tetragonal BaSrHfZrO₆ (P4/mmm), neutral Hf on the Zr site (HfZr), 40-atom supercell by PBEsol → calculated maximum gap around the Fermi energy 3.329 eV, calculated ε(lowest unoccupied) − ε(highest occupied) 3.329 eV
trigonal NbMoC₂ (P-3m1) by PBEsol → E_f -0.10 eV atom⁻¹
(010) orthorhombic NbWMo surface (Fmm2), 11.2 Å thin film by PBE → workfunction 4.73 eV
tetragonal TiTaNbC₃ (I4mm), neutral C vacancy defect (VC) (next to 1 Nb, 1 Ta and 4 Ti), pure-element reservoirs, 30-atom supercell by PET-OMAD-S (machine-learned potential) → E_form 0.70 eV
trigonal Ga₂TeSe (P3m1), 2D sheet, 3 ML by HSE06@PBE → calculated direct gap E_g,dir 1.223 eV [lab value: GaTe0.5Se0.5 (alloy, monoclinic, C2/m): band gap = 1.8 eV (nanostructure, photoluminescence)]
rhombohedral AuAg₆ (R-3) by PBEsol → a-axis lattice constant 7.590 Å, c lattice constant 7.019 Å, density 12.01 g/cm³, mean nearest-neighbour distance 2.863 Å, shortest nearest-neighbor distance 2.863 Å
rhombohedral MnGaAlSe₄ (R3m), 2D sheet, 2 ML by vdW-DF-C09 → density of electronic states g(E) within roughly 0.2 eV on either side of the Fermi level 0.252 states/eV per atom, degree of spin polarisation around E_F 21.51 %, maximum local spin moment 4.269 μ_B
Cd3Se2Te (Cmc21), (110) surface, 13.0 Å film by PBEsol → EA 4.36 eV
(100) α-PbO2-type tin(IV) oxide surface (Pbcn), 9.6 Å thin film by MACE-MPA-0 (machine-learned potential) → surface energy per unit area 1.58 J/m2
orthorhombic Ga₃AlN₄ (Pmc2₁) by LDA → volume 10.9 Å3/atom
rock-salt aluminium nitride by HSE06 → calculated energy band gap 6.00 eV [lab value: AlN (wurtzite, P63mc): band gap = 6.2 eV (300 K, direct)]
orthorhombic Co₉Cu (Amm2) by LDA → net spin moment 1.40 μB/atom
Ag3Cd (P63/mmc) by revPBE (remark: doubtful) → density of electronic states g(E) within roughly 0.2 eV on either side of the Fermi level 0.244 states/eV per atom
Ti2WMoS8 (Pmm2) by PBE+D3(BJ) (remark: doubtful: the average over energy may be far from the value at the Fermi level itself, and can even change the other way) → density of electronic states g(E) within roughly 0.4 eV on either side of the Fermi level 0.528 states/eV per atom
(10-10) rhombohedral AgLiCl₂ surface (R-3m), 4.3 Å thin film by PBEsol → calculated direct gap E_g,dir 1.478 eV
(110) tetragonal CsRbCl₂ surface (P4/mmm), 13.5 Å thin film by r2SCAN → EA 0.72 eV